DFT results

- BiO6SbSr2 in R-3, 12 GPa: PET-MAD-S 1.6 (machine-learned potential) volume per atom 13.7 Å^3/atom
- AgBiTe2 in R-3m, started as R-3m: PBEsol volume per atom 28.0 Å^3/atom; vs lab value: AgBiTe2 (P-3m1): volume = 29.89 Å³/atom (diffraction)